Calculated properties

HgZn₅S₄Te₂ (R3, No. 146) by DFT (PBEsol) => lowest optical phonon at the zone centre (negative if imaginary) 39.80 cm⁻¹
Rh₅Ni₃ (Cmmm, No. 65) by DFT (r2SCAN) => magnetic moment 0.74 μB/atom
CsSrBiBr₆ (P3̄1c, No. 163) by PET-MAD-S 1.6 (machine-learned potential) => volume 45.1 Å³/atom
Li₂SiO₃ (Cmc2₁, No. 36) by DFT-LDA => calculated band gap 5.28 eV
MgZn₆Se₅Te₂ (R3m, No. 160), ε_biax = +1.6% in the (0001) plane by BEEF-vdW => calculated smallest direct gap 0.434 eV
TiNb₄N₅ (C2/m, No. 12) by PET-OMat-S (machine-learned potential) (remark: without LO-TO splitting) => highest zone-center phonon 619 cm-1
tetragonal BaTiO3 (P4mm) by DFT (PBEsol) => volume 12.7 Å³/atom [expt.: volume 12.81 Å³/atom (298 K, diffraction)]
ordered Mg₀.₄Zn₀.₆O (Imm2, No. 44), ε_biax = -3% in the (001) plane by DFT (r2SCAN) => volume 11.6 Å³/atom
OsHBr₂Cl₄ (C2/m, No. 12), ε_biax = -3% in the (100) plane by TASK => magnetic moment 0.38 μB/atom
RbY₂TlSe₄ (P6̄m2, No. 187) by rSCAN => hole mass (harmonic mean over directions) 0.735 m_e
IrCoSi (P4/nmm, No. 129) by MACE-MPA-0 (machine-learned potential) => bulk modulus 236 GPa
NbSi (F-43m) by DFT (r2SCAN) => volume 23.8 Å³/atom
EuPd₅ (P6/mmm, No. 191) by DFT (PBEsol) (remark: doubtful: the average over energy may be far from the value at the Fermi level itself, and can even change the other way) => density of states within about 0.2 eV of the Fermi level 2.664 states/eV per atom
ordered Cd₀.₈Zn₀.₂S₀.₂Te₀.₂Se₀.₆ (C2, No. 5), uniaxially strained by +0.8% along [010] by PET-OMAD-S (machine-learned potential) => volume 27.4 Å³/atom
Cu2Al (Immm) by hybrid DFT (HSE06) => calculated band gap 0.00 eV
TiWO₅ (C2/c, No. 15) by HISS => calculated band gap 4.02 eV
InAl3SbAs3 (P3m1), -2% biaxial strain in the (0001) plane by DFT (r2SCAN) => electron effective mass 0.11 m_e
CuO (Cmce, No. 64), fixed SnO cell by r²SCAN+rVV10 => magnetic moment 0.50 μB/atom
Ta2CrCo (P4/mmm) by DFT (r2SCAN) => bulk modulus 239 GPa
As₄GeS₈ (F4̄3m, No. 216) by PBE0 => calculated smallest direct gap 2.810 eV, median energy of the optical transitions 5.056 eV
Co₂N (Pnnm, No. 58) by DFT (r2SCAN) => volume 8.9 Å³/atom [expt.: volume 9.52 Å³/atom (diffraction)]
In₇P₃As₃Sb (Imm2, No. 44), +3.38% [100]/[001] shear strain by DFT (r2SCAN) => mean distance to the nearest neighbour 2.606 Å, shortest distance from As to its first shell of neighbours 2.624 Å, longest distance from As to its first shell of neighbours 2.658 Å
ordered PbS₀.₂₅Se₀.₇₅ (Cmmm, No. 65) by DFT (r2SCAN) => calculated band gap 0.62 eV
FeCoPt₆Ni₆ (Cm, No. 8) by DFT (PBEsol) => magnetic moment 0.73 μB/atom